DFT results

- B6N5P [R32], at 4 GPa: DFT (PBEsol) theoretical lowest direct band-gap energy E_dir 1.734 eV
- orthorhombic Cs2CuNbSe4 [Fddd], ε_[001] = +1.5%, uniaxial: DFT (PBE) theoretical lowest direct band-gap energy E_dir 2.071 eV
- rhombohedral Zn2HfSiO6 [R3]: WC theoretical lowest direct band-gap energy E_dir 3.505 eV
- Hf2ZrSnO8 [Cmmm]: HSE06@PBE theoretical lowest direct band-gap energy E_dir 4.519 eV
- trigonal GeSi5 [P3m1], ε = +2% along [0001], all other strain components zero: DFT (PBE) theoretical lowest direct band-gap energy E_dir 1.219 eV
- antifluorite K2Te, [001]–[110] shear strain: +6.75%: GW (G0W0 from PBE) theoretical lowest direct band-gap energy E_dir 3.942 eV
- CdSnO3 [R32], +2.25% uniaxial strain along [1-100]: HSE06@PBE theoretical lowest direct band-gap energy E_dir 2.069 eV [experiment: unstrained CdSnO3 (Pnma): band gap 3.0 eV (powder)]
- monoclinic TaNb2AsO10 [Pm]: MS2 theoretical lowest direct band-gap energy E_dir 2.533 eV
- LiCuCl2 [R-3m], at 9 GPa: HSE06+SOC theoretical lowest direct band-gap energy E_dir 4.849 eV
- SnGeS2, 2D sheet, uniaxially strained in-plane by -1.5%, normal to a shortest lattice vector: rev-vdW-DF2 theoretical lowest direct band-gap energy E_dir 1.405 eV
- hexagonal LiNbO2 [P6_3/mmc], +0.5% (11-20) biaxial strain: GW (G0W0 from PBE) theoretical lowest direct band-gap energy E_dir 2.391 eV
- tetragonal Be3CdO4 [I-42m], keeping the Be3ZnO4 lattice: HSE06@PBE theoretical lowest direct band-gap energy E_dir 5.025 eV
- trigonal K3NaS2O8 [P-3m1], -1.2% (10-10) biaxial strain: optB88-vdW theoretical lowest direct band-gap energy E_dir 5.568 eV
- alpha-GaN, (0001) biaxial strain, ε_∥ = +1%, ε_⊥ = 0: GW (G0W0 from PBE) theoretical lowest direct band-gap energy E_dir 2.943 eV [experiment: unstrained GaN (wurtzite, P63mc): band gap 3.51 eV (2 K)]
- tetragonal Sr2PbTiO6 [P4mm], [110]–[001] shear strain: +4.5%: DFT-LDA (remark: doubtful: it relaxed to a cell whose proportions differ from the given one's by over 8%) theoretical lowest direct band-gap energy E_dir 1.564 eV
- ScB3N4 [Imm2]: rVV10 theoretical lowest direct band-gap energy E_dir 0.516 eV
- CsBiF6 [R-3], +1.8% shear strain between [1-100] and [0001]: PBEsol+D3 theoretical lowest direct band-gap energy E_dir 2.479 eV
- alpha-cristobalite SiO2 [P41212]: WC theoretical lowest direct band-gap energy E_dir 5.624 eV [experiment: SiO2 (P42/mnm): optical gap 8.75 eV (single crystal, 290 K, optical absorption threshold)]
- Mg2SnGeN4 [Pc], +1.5% biaxial strain in the (100) plane, other dimensions held: PBEsol+D3 theoretical lowest direct band-gap energy E_dir 1.509 eV
- rhombohedral LaScB2Se6 [R-3], keeping the LaScB2S6 lattice: DFT (PBEsol) theoretical lowest direct band-gap energy E_dir 1.616 eV
- orthorhombic WMo3Te8 [Pmm2], +0.8% (010) biaxial strain: rev-vdW-DF2 theoretical lowest direct band-gap energy E_dir 0.845 eV
- anatase-type SnO2 [I4_1/amd]: vdW-DF-C09 theoretical lowest direct band-gap energy E_dir 1.592 eV [experiment: SnO2 (rutile, P42/mnm): band gap 3.7 eV (0 K)]
- trigonal Zn3S2Se [P3m1]: GLLB-SC theoretical lowest direct band-gap energy E_dir 2.819 eV
- GeSb2Te4, 2D sheet, strained +2% along both in-plane axes: HSE06 hybrid DFT theoretical lowest direct band-gap energy E_dir 0.615 eV
- orthorhombic SnPbZr2O6 [Pmm2], ε_[010] = +1.5%, uniaxial: HSE06@PBE theoretical lowest direct band-gap energy E_dir 2.632 eV
- trigonal InGaAlAs3 [P3m1], keeping the InGaAlP3 lattice: AM05 theoretical lowest direct band-gap energy E_dir 0.672 eV
- rhombohedral Sc2GaAlN4 [R3m], P = 3 GPa: DFT (PBE) theoretical lowest direct band-gap energy E_dir 1.447 eV
- trigonal BaSb2O6 [P-31m]: DFT (PBE) theoretical lowest direct band-gap energy E_dir 3.295 eV
- orthorhombic In4GaP5 [Imm2], ε = +3% along [001], all other strain components zero: DFT (PBEsol) theoretical lowest direct band-gap energy E_dir 0.467 eV [experiment: unstrained Ga0.2In0.8P (alloy, F-43m): band gap 1.54 eV (single crystal, 300 K, direct, absorption)]
- CuAu-ordered GaAlN2, ε = +3% along [001], all other strain components zero: GW (G0W0 from PBE) theoretical lowest direct band-gap energy E_dir 3.792 eV
- trigonal InGa5P6 [P3m1], [1-100]–[11-20] shear strain: +5.4%: DFT (PBEsol) theoretical lowest direct band-gap energy E_dir 0.613 eV
- wurtzite CdSe [P63mc]: HSE06@PBE theoretical lowest direct band-gap energy E_dir 1.534 eV [experiment: band gap 1.75 eV (n-type)]